Eu2(CO3)2(C2O4)·2H2O (Amm2): calculated and measured properties

Volume
- experiment: 13.10 Å³/atom (101 K, diffraction)
- calculated, DFT (r2SCAN): 13.41 Å³/atom